DFT results

Fe₃PtN [#221]
functional: r2SCAN meta-GGA
atomic volume: 11.4 Å³/atom

Li₂Ca [#227]
functional: r2SCAN meta-GGA
atomic volume: 28.5 Å³/atom
observed: volume = 28.94 Å³/atom (diffraction)

NaPbCl₃ [#148]
functional: r2SCAN+rVV10
atomic volume: 28.2 Å³/atom

Ba₃Ir₂B₂ [#140]
functional: r2SCAN meta-GGA
net magnetization: 0.00 μB per atom

LaCu₂ [#191]
functional: r2SCAN+rVV10
atomic volume: 20.3 Å³/atom
observed: volume = 20.76 Å³/atom (diffraction)

Lu₄RuIr [#123]
functional: r2SCAN meta-GGA
ΔHf: -0.57 eV/atom

CrVO4-type TlPO₄
functional: HSE06 hybrid DFT
computed smallest direct band-gap energy Eg,dir: 2.98 eV

SbTeI [#160]
functional: HSE06+D3
computed VBM–CBM gap: 1.05 eV
observed: SbTeI (phase not stated): optical gap = 1.28 eV (in the basal plane, light polarised E perpendicular to c)

MnCrTe₂ [#131]
functional: r2SCAN+rVV10
net magnetization: 0.00 μB per atom

pyrite-type CdSe2 [Pa-3]
functional: r2SCAN+rVV10
net magnetization: 0.00 μB per atom

AgZnGaS3 [Cm]
functional: G0W0@r2SCAN
minimum direct gap from r²SCAN-based G₀W₀: 2.13 eV
Eg,dir − Eg (G0W0 on r2SCAN): 0.04 eV

Pd₂BiTe [#187]
functional: r2SCAN+rVV10
spectral width of the hyperbolic region: 0.00 eV
CIE 1976 a,b chroma: 5
lightness L*: 84
a* (redness/greenness): 2
b*: 5
minimum plasma energy over polarizations: 4.83 eV

RbBaInAs2 [Ima2]
functional: HSE06 hybrid DFT
ΔHf: -0.78 eV/atom

PbSi₂O₆ [#5]
functional: r2SCAN meta-GGA
clamped-ion dielectric permittivity ε(∞): 3.17
lowest zone-center optical phonon frequency: 117 cm⁻¹
ω_max(Γ) with LO–TO splitting: 1145 cm⁻¹

NaSH [P4mm]
functional: r2SCAN+rVV10
maximum eigenvalue of the hole effective-mass tensor: 5.14 m_0
splitting between the top two valence bands at the VBM: 1.75 eV
minimum vertical separation between the two lowest conduction bands near the CBM: 2.11 eV
closest approach in energy of the top valence band to the next lower band around the VBM: 0.00 eV
splitting between the spin-up and spin-down conduction band minima: 0.00 eV
splitting between the spin-up and spin-down valence band maxima: 0.00 eV

SmOAt [P4/nmm]
functional: r2SCAN+rVV10
ΔHf: -2.90 eV/atom

Li₈Pt₄GaSb₃ [#215]
functional: r2SCAN, from the optical spectrum
ħω_p (Drude): 5.01 eV

Pb3O4 [Pbam]
functional: HSE06 hybrid DFT
computed smallest direct band-gap energy Eg,dir: 2.57 eV

Li₂ZnH [#166]
functional: r2SCAN meta-GGA
ΔHf: -0.24 eV/atom

Mg₄ZnO₅ [#139]
functional: r2SCAN meta-GGA
atomic volume: 9.4 Å³/atom

GaGeSe [P-3m1]
functional: r2SCAN+rVV10
maximum eigenvalue of the hole effective-mass tensor: 7.28 m_0
splitting between the top two valence bands at the VBM: 0.00 eV
minimum energy separation to the next conduction band for states near the CBM: 1.06 eV
closest approach in energy of the top valence band to the next lower band around the VBM: 0.00 eV
splitting between the spin-up and spin-down conduction band minima: 0.00 eV
splitting between the spin-up and spin-down valence band maxima: 0.00 eV

Ta₂TcRu [#225]
functional: r2SCAN meta-GGA
ΔHf: -0.48 eV/atom

ScCl2 [Pm], no spin
functional: r2SCAN meta-GGA
ΔHf: -2.15 eV/atom

Ti₂Fe₃Sn [#164]
functional: r2SCAN meta-GGA
mass density: 7.31 g/cm^3
energy above the convex hull of competing phases: 71 meV/atom
atomisation energy per atom: 4.60 eV/atom
density of states at the Fermi level: 0.64 per eV per atom

YAlSiS [#156]
functional: r2SCAN meta-GGA
mass density: 3.22 g/cm^3
energy above the convex hull of competing phases: 75 meV/atom
atomisation energy per atom: 4.93 eV/atom

RbNa₃TiS₄ [#215]
functional: the Bethe-Salpeter equation (on r2SCAN's bands)
Eb^BSE (lowest singlet exciton): 2.237 eV
splitting between the lowest singlet and the lowest bright exciton: 206 meV
total oscillator strength f_tot of the first bright exciton: 0.47 per nm³
lowest bright exciton oscillator strength for optimally polarised light: 0.5 per nm³
exciton singlet–triplet splitting: 221.7 meV

In2PSBr [P3m1]
functional: r2SCAN+rVV10, averaged at 300 K
average effective mass of holes: 1.02 m_0

Sc₂PtAu [#225]
functional: r2SCAN, from the optical spectrum
ħω_p (Drude): 6.17 eV

Al₃AsS₆ [#146]
functional: r2SCAN meta-GGA
computed VBM–CBM gap: 1.80 eV

PbY₂I₂ [#164]
functional: HSE06 hybrid DFT
computed VBM–CBM gap: 0.32 eV

LiZnAl [#74]
functional: r2SCAN meta-GGA
spectral width of the hyperbolic region: 0.00 eV
CIE 1976 a,b chroma: 2
lightness L*: 90
a* (redness/greenness): -2
b*: 0.00
minimum plasma energy over polarizations: 5.18 eV

LaPaN₂Se [#10]
functional: r2SCAN+rVV10
atomic volume: 19.4 Å³/atom